At the PET-OMat-S (machine-learned potential) level, Zn₁₀PtNi in No. 44 shows a shear modulus (VRH average) of 40.92 GPa, a Hill Young's modulus E_H of 108.8 GPa, a Hill-averaged Poisson ratio of 0.329, an isotropic aggregate V_P of 4.248 km s⁻¹, a transverse elastic wave velocity in the polycrystal of 2.144 km s⁻¹ and a Debye temperature from elastic constants of 296.2 K.

According to DFT-r2SCAN, CrNa₆S₄ in No. 186 has a ΔE_f of -1.17 eV atom⁻¹.

At the r2SCAN+D3(BJ) level, C₅H₆N₂S₄ in No. 2 (6 GPa) shows a ρ of 2.154 g/cm3, an avg. NN distance r_NN of 1.260 angstrom and a mean distance between the S site and its first-shell neighbors of 1.602 angstrom.

At the DFT-HSE06 level, AlCdAgTe₃ in No. 8 (under biaxial strain of -0.8% in the (001) plane) shows a volume of 32.1 Å^3/atom.

At the N12 level, alpha-Mg2V2O7 in P21/c (-2% uniaxial strain along [010]) shows a theoretical bandgap of 3.06 eV.

At the PBEsol+DMFT level, PtRhScMg in No. 216 shows a maximum PM-phase persistent d-shell moment of 0.067 Bohr magnetons, a maximum short-time (τ = 0) d-shell moment of 1.097 Bohr magnetons and a mass enhancement m*/m of 1.058.

At the DFT-r2SCAN level, Mg2PbCl6 in P-31m (+1.5% biaxial strain in the (0001) plane) (remark: doubtful) shows a directional harmonic mean hole mass ⟨1/m_h*⟩⁻¹ of 1.147 m0.

At the DFT-PBEsol level, a freestanding sheet of CdBr₂ shows an average electron effective mass of 0.35 m0.

According to DFT-r2SCAN, SnNiTl₂Te₄ in No. 121 has a theoretical bandgap of 0.16 eV.

According to DFT-PBEsol, 2H-GaCuO₂ (+2% [0001] uniaxial strain) has a volume of 11.0 Å^3/atom. In the lab, unstrained GaCuO2 (R-3m) shows a volume of 11.32 Å³/atom (diffraction).

At the DFT-PBEsol level, Sn₄Pd₂Ag in No. 166 shows a volume of 21.6 Å^3/atom.

At the PET-OMAD-S (machine-learned potential) level, SnPb₄STe₄ in No. 166 shows a ΔE_f of -0.38 eV atom⁻¹.

According to SevenNet-l3i5 (machine-learned potential), NiPtCo₄Fe₄ in No. 38 (-4.5% [001] uniaxial strain) has a strain energy of 7.693 meV atom⁻¹ and a longitudinal stress in uniaxial tension (+) or compression (−) of -4.604 GPa.

According to HSEsol, fcc Ar in Fm-3m (remark: doubtful: the result may owe much to the strain of another method's geometry) has an average electron effective mass of 0.61 m0. In the lab, it shows an electron mass of 0.5 m_e (solid, from Wannier series of Xe impurity, impurity exciton spectra).

At the DFT-HSE06 level, Ni3ZnAl2 in P4/mmm shows a near-Fermi-level density of states (DOS, window half-width ≈ 0.2 eV) of 0.289 states/eV per atom.

At the SCAN+rVV10 level, SnFeTi in No. 194 shows a near-Fermi-level density of states (DOS, window half-width ≈ 0.2 eV) of 0.760 states/eV per atom.

At the DFT-PBEsol level, Cu₃Ir in No. 12 (fixed IrNi₃ cell) shows a near-Fermi-level density of states (DOS, window half-width ≈ 0.2 eV) of 0.628 states/eV per atom and an average v_F of 4.156 10⁵ m/s.

At the DFT-PBEsol level, AlGaZnS₄ in No. 82 (under biaxial strain of -2.4% in the (001) plane) shows a volume of 19.8 Å^3/atom.

According to DFT-PBEsol, Au₅Mo in No. 65 (fixed MoRh₅ cell) has a bulk modulus of 493 GPa.

At the DFT-r2SCAN level, MoNiAg2Al6 in Amm2 shows a ρ of 5.930 g/cm3, an avg. NN distance r_NN of 2.590 angstrom, an a of 4.481 angstrom, a unit-cell parameter b of 4.450 angstrom, a unit cell dimension c of 14.95 angstrom and an average distance from the Mo site to its 14 nearest neighbors of 2.866 angstrom.

According to DFT-HSE06, Sn2Ge3C in P3m1 has a volume of 22.4 Å^3/atom.

At the DFT-PBEsol level, Pt₃WTi₂ in No. 156 (3 GPa) shows a volume of 15.1 Å^3/atom.

At the DFT-r2SCAN level, ordered Sr₀.₂₅Ca₀.₇₅Au in No. 156 shows a near-Fermi-level density of states (DOS, window half-width ≈ 0.2 eV) of 0.427 states/eV per atom, a shear modulus (VRH average) of 5.76 GPa, a Hill Young's modulus E_H of 16.29 GPa, an elastic stiffness c11 of 59.50 GPa, an elastic stiffness c12 of 49.28 GPa and an elastic stiffness c13 of 19.28 GPa.

According to PET-OMat-S (machine-learned potential), CuZn₃O in No. 221 has an isotropic aggregate V_P of 3.996 km s⁻¹, a transverse elastic wave velocity in the polycrystal of 1.251 km s⁻¹ and a Debye temperature from elastic constants of 175.4 K.